Task: estimate the DFT (PBEsol) result for PtNi3Al4 (space group R3) (at 1.5 GPa).
Answer: volume 12.6 Å³/atom

Q: What does DFT-LDA give for monoclinic MoSeTe (space group P21/m)?
A: The density of electronic states g(E) within roughly 0.4 eV on either side of the Fermi level is 0.366 states/eV per atom.

Q: What does MACE-MPA-0 (machine-learned potential) give for cubic Mn3S4 (space group Fd-3m) (+3.6% biaxial strain in the (111) plane)?
A: The E(ε) − E(0) is 8.662 meV/atom and the half-trace of the in-plane stress tensor (compression negative) is 1.900 GPa.

Task: estimate the rSCAN result for orthorhombic Sr8K2Si3S5 (space group Fmm2) (remark: doubtful: the average over energy may be far from the value at the Fermi level itself, and can even change the other way).
Answer: density of electronic states g(E) within roughly 0.4 eV on either side of the Fermi level 0.467 states/eV per atom

Task: estimate the DFT (PBE) result for trigonal InCoAu2 (space group P3m1).
Answer: density of electronic states g(E) within roughly 0.2 eV on either side of the Fermi level 0.865 states/eV per atom, mean Fermi speed 2.848 10⁵ m/s, spin polarization near the Fermi level -65.73 % and largest local magnetic moment (spin contribution) 1.595 μ_B

Q: What does DFT (PBE) give for LaScBiAlO6 (space group R3) (+3.6% shear strain between [11-20] and [1-100])?
A: The E(ε) − E(0) is 3.919 meV/atom and the τ is 2.595 GPa.

Q: What does HSE06@PBE give for tetragonal Al2BiLaO6 (space group I-42m)?
A: The calculated direct band gap is 4.074 eV.

Q: What does vdW-DF2 give for a sheet of Bi2PbTe4?
A: The ionization potential is 5.74 eV.

Task: estimate the DFT-LDA result for monoclinic CuBe3 (space group C2/m).
Answer: calculated bandgap 0.00 eV

Task: estimate the DFT (PBE) result for rhombohedral AlLuO3 (space group R32) (on the lattice of ScAlO3).
Answer: average distance from each atom to its closest neighbor 1.948 angstrom and Lu-site bond length averaged over the 6 nearest neighbours 2.171 angstrom

Q: What does DFT (r2SCAN) give for a sheet of Pt2SnS2Te3Se (+1.2% uniaxial strain along a shortest lattice vector) (remark: doubtful)?
A: The ionization potential is 5.57 eV.

Task: estimate the EAM (force field) result for orthorhombic Ni3Pt3Fe2 (space group Cmmm) (at 5 GPa).
Answer: volume 11.8 Å³/atom

Task: estimate the DFT (PBE) result for MoAl2 (space group I41/amd) (at 6 GPa).
Answer: dilatation ΔV/V -3.762 %

Task: estimate the PBE+D3(BJ) result for orthorhombic B8N6PAs (space group Pmm2) (at 1.5 GPa).
Answer: volume 10.2 Å³/atom

Task: estimate the DFT (PBEsol) result for monoclinic In2Sc5N7 (space group C2/m).
Answer: volume 11.6 Å³/atom

Q: What does EAM (force field) give for cubic PtNi (space group Pm-3m) (remark: doubtful: the cell is unstable against strain in DFT)?
A: The Voigt–Reuss–Hill shear modulus is 36.74 GPa, the Hill-averaged Young's modulus is 104.1 GPa, the single-crystal elastic constant C11 is 215.7 GPa, the single-crystal elastic constant C12 is 202.6 GPa, the single-crystal elastic constant C44 is 93.22 GPa and the Hill-averaged Poisson ratio is 0.416.

Q: What does DFT (PBEsol) give for hexagonal RhTe (space group P63/mmc) (on the lattice of RhBi)?
A: The density of electronic states g(E) within roughly 0.2 eV on either side of the Fermi level is 0.680 states/eV per atom, the mean Fermi speed is 5.149 10⁵ m/s, the Drude ħω_p (rms average over x, y and z) is 5.915 eV, the intraband plasma frequency ωp (E ∥ ab) is 5.559 eV, the bare c-axis plasma frequency ωp,c is 6.568 eV and the directionally averaged resistivity–mean free path product is 9.525 10⁻¹⁶ Ω m².

Q: What does MACE-MPA-0 (machine-learned potential) give for monoclinic Nb2TaK3O9 (space group Cm)?
A: The K0 is 103 GPa.

Task: estimate the DFT (PBEsol) result for monoclinic SnGe7 (space group Cm) (+2% biaxial strain in the (001) plane, other dimensions held).
Answer: density of electronic states g(E) within roughly 0.2 eV on either side of the Fermi level 0.049 states/eV per atom, E(ε) − E(0) 8.106 meV/atom and half-trace of the in-plane stress tensor (compression negative) 2.736 GPa

Q: What does DFT-LDA give for tetragonal ZnAgZrC2 (space group I-4m2) (remark: without LO-TO splitting)?
A: The ω_max(Γ) is 664 cm-1.

Q: What does DFT (r2SCAN) give for epsilon-FeSi (-0.8% uniaxial strain along [111])?
A: The calculated direct band gap is 0.339 eV.
In the lab, unstrained FeSi (P213) shows a smallest direct gap of 0.08 eV (single crystal, 4.2 K, infrared reflectivity and THz spectroscopy).

Task: estimate the DFT (r2SCAN) result for MoIr (space group R-3m) (+4.5% biaxial strain in the (0001) plane).
Answer: density of electronic states g(E) within roughly 0.2 eV on either side of the Fermi level 0.847 states/eV per atom, mean Fermi speed 6.047 10⁵ m/s, E(ε) − E(0) 110.8 meV/atom and half-trace of the in-plane stress tensor (compression negative) 24.30 GPa

Task: estimate the DFT (r2SCAN) result for hexagonal LiNaO2 (space group P63/mmc).
Answer: me* 1.22 m0

Task: estimate the r2SCAN+D3(BJ) result for hexagonal SnS2 (space group P63/mmc) (remark: doubtful: it includes the strain energy of another functional's geometry).
Answer: ΔE (vs. I4/m phase) 213.0 meV/atom

Task: estimate the vdW-DF-cx result for hexagonal Ru3AgSi2 (space group P6/mmm).
Answer: calculated bandgap 0.00 eV

Q: What does RPBE give for rhombohedral YAgS2 (space group R-3m) (on the lattice of KYS2)?
A: The harmonic average of the effective mass of holes over crystal directions is 0.569 m0.

Q: What does DFT (PBE) give for monoclinic AlGa5P4As2 (space group Cm)?
A: The harmonic average of the effective mass of holes over crystal directions is 0.195 m0.

Q: What does DFT-LDA give for tetragonal ZnMnCa (space group P4/nmm)?
A: The softest optical mode frequency at q = 0 (negative if unstable) is 107.8 cm-1.

Task: estimate the DFT-LDA result for trigonal Co2Ru (space group P-3m1) (on the lattice of RuIr2).
Answer: net spin moment 1.17 μB per atom

Q: What does PET-OMAD-S (machine-learned potential) give for hcp Cu (+2% biaxial strain in the (0001) plane, other dimensions held)?
A: The E(ε) − E(0) is 9.425 meV/atom and the half-trace of the in-plane stress tensor (compression negative) is 6.167 GPa.

Q: What does r2SCAN+D3(BJ) give for trigonal AlInPSb (space group P3m1)?
A: The calculated bandgap is 0.45 eV.

Task: estimate the DFT (r2SCAN) result for AlHf3C2 MAX phase.
Answer: density of electronic states g(E) within roughly 0.4 eV on either side of the Fermi level 0.225 states/eV per atom, Voigt–Reuss–Hill shear modulus 130.9 GPa, Hill-averaged Young's modulus 310.2 GPa, single-crystal elastic constant C11 360.9 GPa, single-crystal elastic constant C12 78.87 GPa and single-crystal elastic constant C13 75.30 GPa